Computed values

Calculations on Mn₂Au (space group No. 139) with MACE-MPA-0 (machine-learned potential) (remark: not the ground state; without LO-TO splitting) yield a highest Γ-point phonon frequency of 166 cm-1.

With PET-OMat-S (machine-learned potential), we obtain for LaAl2 (space group Fd-3m) (on the lattice of ScAl2) (remark: without LO-TO splitting) a highest Γ-point phonon frequency of 455 cm-1.

As measured, SiO2 (P3221) at ambient pressure has a highest zone-centre phonon of 1157 cm⁻¹ (1.5 K, infrared reflectivity fit). Calculations on alpha-quartz SiO2 (space group P3221) (at 3 GPa) with DFT (LDA) (remark: without LO-TO splitting) yield a highest Γ-point phonon frequency of 1135 cm-1.

With PET-MAD-S 1.6 (machine-learned potential), we obtain for hexagonal WN (space group No. 187) (P = 4 GPa) (remark: without LO-TO splitting) a highest Γ-point phonon frequency of 454 cm-1.

Calculations on Cu₂InAlO₄ (space group No. 164) with DFT-PBEsol (remark: without LO-TO splitting) yield a highest Γ-point phonon frequency of 748 cm-1.

As measured, Li2CO3 (C2/c) has a highest zone-centre phonon of 1468 cm⁻¹ (powder, ATR infrared spectroscopy). Calculations on Li₂CO₃ (space group No. 12) with DFT-PBE (remark: without LO-TO splitting) yield a highest Γ-point phonon frequency of 1447 cm-1.

Measurements on unstrained Bi2Te2Se (R-3m) find a highest zone-centre phonon of 154.7 cm⁻¹ (4 K, Raman scattering). Calculations on Bi₂Te₂Se (space group No. 166) ((0001) in-plane biaxial strain of -1.5%) with GFN1-xTB (tight binding) (remark: without LO-TO splitting) yield a highest Γ-point phonon frequency of 183 cm-1.

Calculations on LaIrP (space group No. 109) ((110) in-plane biaxial strain of -2.25%) with DFT-r2SCAN (remark: without LO-TO splitting) yield a highest Γ-point phonon frequency of 354 cm-1.

Calculations on CaSnO₂ (space group No. 99) with PBE+D3(BJ) (remark: without LO-TO splitting) yield a highest Γ-point phonon frequency of 451 cm-1.

Calculations on Sc₃GaAl₂N₆ (space group No. 8) with PET-OMAD-S (machine-learned potential) (remark: without LO-TO splitting) yield a highest Γ-point phonon frequency of 726 cm-1.

Calculations on HgMg₃S₂Se₂ (space group No. 25) with DFT-PBEsol (remark: without LO-TO splitting) yield a highest Γ-point phonon frequency of 356 cm-1.

Calculations on W4CoNi (space group R-3m) with EAM (force field) (remark: doubtful: it relaxed to a cell whose proportions differ from the given one's by over 8%; without LO-TO splitting) yield a highest Γ-point phonon frequency of 261 cm-1.

With DFT-r2SCAN, we obtain for HfTiZr₂O₈ (space group No. 71) (lattice fixed to that of HfTiGe₂O₈) (remark: without LO-TO splitting) a highest Γ-point phonon frequency of 980 cm-1.

With DFT-PBEsol, we obtain for a sheet of ScTeCl (remark: without LO-TO splitting) a highest Γ-point phonon frequency of 454 cm-1.

Calculations on MgMnSeTe (space group No. 25) with DFT (LDA) (remark: not the ground state; without LO-TO splitting) yield a highest Γ-point phonon frequency of 277 cm-1.

Experimentally, unstrained CdCr2S4 (cubic spinel, Fd-3m) has a highest zone-centre phonon of 396 cm⁻¹ (single crystal, Raman scattering). Calculations on spinel CdCr2S4 (space group Fd-3m) (+2.25% biaxial strain in the (001) plane, other dimensions held) with DFT-PBE (remark: without LO-TO splitting) yield a highest Γ-point phonon frequency of 344 cm-1.